Computed values

Calculations on Mn3Cr5 [Im-3m, #229] with PET-OMat-S (machine-learned potential) yield a cell volume per atom of 11.2 Å3/atom.

Calculations on Ti4PtNiAl6 [Imm2] (+0.5% biaxial strain in the (001) plane) with r²SCAN yield a cell volume per atom of 15.1 Å3/atom.

Calculations on Al2GeSe [I-42d, #122] (-2.4% (001) biaxial strain) with SevenNet-0 (machine-learned potential) yield a cell volume per atom of 23.4 Å3/atom.

With LDA, we obtain for ordered Ga0.5Al0.5Te [P-6m2, #187] a cell volume per atom of 29.1 Å3/atom.

With GGA-PBEsol, we obtain for HgSiSe [P3m1, #156] (1 GPa) a cell volume per atom of 21.1 Å3/atom.

With r²SCAN, we obtain for CuIn2AsSe2 [I-4m2, #119] a cell volume per atom of 25.9 Å3/atom.

Calculations on Fe2Mn3Pt2Ni [Pmm2, #25] (+1.5% (001) biaxial strain) with GGA-PBEsol yield a cell volume per atom of 12.3 Å3/atom.

Calculations on W5As4 [I4/m, #87] with GGA-PBEsol yield a cell volume per atom of 16.7 Å3/atom.

With HSE06, we obtain for delafossite CuAlO2 [R-3m, #166] (+2% [1-100] uniaxial strain) a cell volume per atom of 10.1 Å3/atom. When unstrained CuAlO2 (R-3m) is measured, the volume is 10.04 Å³/atom (diffraction).

With GGA-PBEsol, we obtain for Cr4Ru [I4/m, #87] (-2% (100) biaxial strain) a cell volume per atom of 11.4 Å3/atom.

Calculations on UCuGe [P-6m2] with CHGNet 0.3.0 (machine-learned potential) (remark: doubtful: it relaxed to a cell whose proportions differ from the given one's by over 8%) yield a cell volume per atom of 18.8 Å3/atom.

Calculations on TiIrRhCd [F-43m, #216] with PET-MAD-S 1.6 (machine-learned potential) yield a cell volume per atom of 15.4 Å3/atom.

Calculations on NbO2 [Fmm2, #42] with SCAN+rVV10 yield a cell volume per atom of 12.4 Å3/atom. As measured, NbO2 (I41/a) has a volume of 11.72 Å³/atom (diffraction).

Calculations on C10H9NO2 [P21, #4] (4 GPa) with BEEF-vdW yield a cell volume per atom of 8.5 Å3/atom. When C10H9NO2 (P21) at ambient pressure is measured, the volume is 9.85 Å³/atom (294 K, diffraction).

With CHGNet 0.3.0 (machine-learned potential), we obtain for Ta2Ru4CoNi [P4/mmm, #123] (-2% [001] uniaxial strain) (remark: doubtful: it relaxed to a cell whose proportions differ from the given one's by over 8%) a cell volume per atom of 14.2 Å3/atom.

Calculations on Xe [P63/mmc, #194] with rVV10 yield a cell volume per atom of 54.4 Å3/atom.

Calculations on TiPdS2 [P-6m2, #187] with r2SCAN+rVV10 yield a cell volume per atom of 17.7 Å3/atom.

Calculations on Hf5C4Se [R-3m, #166] with HISS yield a cell volume per atom of 13.8 Å3/atom.

Calculations on anti-CdCl2-type Y2C (+0.75% (10-10) biaxial strain) with SevenNet-l3i5 (machine-learned potential) yield a cell volume per atom of 23.4 Å3/atom. As measured, unstrained Y2C (R-3m) has a volume of 22.71 Å³/atom (diffraction).

With SevenNet-l3i5 (machine-learned potential), we obtain for PtNi7 [P-6m2, #187] (-1.2% (0001) biaxial strain) a cell volume per atom of 11.3 Å3/atom.

Calculations on Y2ZnN [Cmcm, #63] with r²SCAN yield a cell volume per atom of 18.8 Å3/atom.

Calculations on Sr3LaRuZnO8 [Amm2, #38] (+1.6% (100) biaxial strain) with r²SCAN yield a cell volume per atom of 14.1 Å3/atom.

Calculations on Zr3TiO8 [P-43m] with LAK yield a cell volume per atom of 11.2 Å3/atom.

Calculations on Sr2Ga2Bi [Cmmm, #65] (+3% (001) biaxial strain) with HSEsol+SOC yield a cell volume per atom of 29.1 Å3/atom.